At the DFT (PBEsol) level, Ti2NbPd (110) [P4/mmm, No. 123] (11.2 Å thick) shows a density of states within about 0.2 eV of the Fermi level of 1.279 states/eV per atom. According to r²SCAN+SOC, AuCu5 (100) [Cmmm, No. 65] (7.3 Å thick) (remark: doubtful: the k-mesh, or the interpolation on it, may be too coarse) has a density of states within about 0.2 eV of the Fermi level of 0.410 states/eV per atom. At the PBEsol+SOC level, CrIrGa2 [Fm-3m, No. 225] shows a density of states within about 0.2 eV of the Fermi level of 0.466 states/eV per atom, a largest spin moment on one atom of 2.792 μB and a largest orbital moment on one atom, in size of 0.034 μB. According to vdW-DF-C09, FeCoPdNi [P4mm, No. 99] has a density of states within about 0.2 eV of the Fermi level of 1.055 states/eV per atom, a mean Fermi velocity of 2.820 10⁵ m/s, a spin polarisation near the Fermi level of -70.14 % and a largest spin moment on one atom of 2.748 μB. At the r²SCAN+SOC level, Ta2Ru (001) [I4/mmm, No. 139] (19.3 Å thick) shows a density of states within about 0.2 eV of the Fermi level of 1.064 states/eV per atom. According to DFT (PBEsol), Zr3GaN (110) [Cmcm, No. 63] (9.7 Å thick) has a density of states within about 0.2 eV of the Fermi level of 0.874 states/eV per atom. According to DFT (r2SCAN), the (001) surface of CoCu2Al8 [C2/m] (5.0 Å film) has a density of states within about 0.2 eV of the Fermi level of 0.374 states/eV per atom. At the HSEsol level, Ni4Si [I4/m] shows a density of states within about 0.2 eV of the Fermi level of 0.518 states/eV per atom. At the DFT (r2SCAN) level, Zr2TiZn3 [P4/mmm, No. 123] shows a density of states within about 0.2 eV of the Fermi level of 0.303 states/eV per atom. At the DFT (r2SCAN) level, the (010) surface of Ba3Pd2Cu2 [C2/m] (6.6 Å film) shows a density of states within about 0.2 eV of the Fermi level of 0.630 states/eV per atom. When NdN (Fm-3m) is measured, the ordered moment is 2.69 μB (for Nd, powder neutron diffraction). According to LDA+U, rock-salt neodymium(III) nitride has a density of states within about 0.2 eV of the Fermi level of 0.070 states/eV per atom, a spin polarisation near the Fermi level of 20.19 % and a largest spin moment on one atom of 2.862 μB. According to r²SCAN+D3(BJ), Au2Zn3 [P-3m1, No. 164] has a density of states within about 0.2 eV of the Fermi level of 0.289 states/eV per atom. At the DFT-LDA level, a (010)-oriented film of Pd6Cu5Ge (roughly 13 angstroms thick, using the ordered phase's crystallographic axes) shows a density of states within about 0.2 eV of the Fermi level of 0.308 states/eV per atom. At the hybrid DFT (HSE06) level, vanadium digermanide (100) [I4/mmm, No. 139] (6.5 Å thick) shows a density of states within about 0.2 eV of the Fermi level of 0.429 states/eV per atom. According to hybrid DFT (HSE06), the (11-20) surface of V2IrC [R3m] (8.5 Å film) has a density of states within about 0.2 eV of the Fermi level of 0.534 states/eV per atom. According to TM, Sr4AuGa [P4/mmm, No. 123] has a density of states within about 0.2 eV of the Fermi level of 0.938 states/eV per atom.